PBEsol run on TaNbCS (Imm2) finished: lowest ω_opt(Γ) (< 0 if imaginary) = 160.6 cm⁻¹
PBE+D3(BJ) run on Ga₃N₂As (I4̄m2, no. 119), (100) face, 3.5 Å thick (remark: doubtful: it includes the strain energy of another functional's geometry) finished: surface energy = 0.69 J m-2
LDA run on layered Li₂MnO₃ (C2/m, no. 12), neutral antisite Mn on the Li sublattice (site 2 of 3), 36-atom simulation cell, with respect to the elemental phases finished: defect formation enthalpy ΔH_f = 2.70 eV
PBEsol run on vanadium disulfide (VS₂) (P4₂/mnm, no. 136), (100) face, 11.3 Å thick finished: work function Φ = 5.73 eV
r2SCAN run on Ge3Si (C2/m), (100) surface, 13.0 Å film, hydrogen-capped finished: nucleus-to-nucleus film thickness excluding hydrogen atoms = 10.44 angstrom, minimum pair distance r_min (H atoms omitted) = 2.348 angstrom
LDA run on CdMnZnTe3 (Imm2), (010) surface, 4.4 Å film finished: valence band maximum below the vacuum level = 4.88 eV
CHGNet 0.3.0 (machine-learned potential) run on Pb₂SeTe (Pmc2₁, no. 26), (010) face, 15.0 Å thick finished: surface energy = 0.17 J m-2
PBE run on sodium tantalum niobium oxide (Na₂TaNbO₆) (R3̄, no. 148), (112̄0) face, 11.1 Å thick finished: valence band maximum below the vacuum level = 6.40 eV
WC run on CdTeMoO₆ (P4̄2₁m, no. 113), two-dimensional crystal, number of layers: 2 finished: CBM depth below vacuum = 5.04 eV
PBEsol run on magnesium cadmium mercury selenide (MgCd₄HgSe₆) (Cm, no. 8) finished: electron effective mass m* = 0.06 m_0
PBEsol run on InAl3AsPSb2 (Cm) finished: calculated density = 4.285 g/cc, mean distance to the closest neighbouring atom = 2.493 angstrom, a-axis lattice constant = 13.98 angstrom, b-axis lattice constant = 4.213 angstrom, lattice parameter c = 7.279 angstrom, cell angle beta (conventional cell) = 99.85 deg
PBEsol run on AlIn₂P₂As (Cm, no. 8) finished: electron effective mass m* = 0.08 m_0
PBE run on omega-titanium, (0001) face, 10.3 Å thick finished: work function Φ = 3.64 eV; vs experimental value: Ti (hcp, P63/mmc): work function = 4.45 eV ((0001) face)
rigid-ion Morse (force field) run on zirconium tin oxide (ZrSn₃O₈) (R3̄, no. 148) finished: mean atomic volume = 11.2 A^3/atom
HSE06@PBE run on boron nitride (BN) (P6̄m2, no. 187), two-dimensional crystal, number of layers: 3 finished: computed band gap = 5.73 eV; vs experimental value: BN (P-6m2): optical gap = 5.83 eV (film, 1 layer, UV-vis absorption)
MACE-MPA-0 (machine-learned potential) run on CuAu-ordered GaAlN2 (P-4m2), O substituting for N, 1 in 16 finished: energy of substitution = -2.25 eV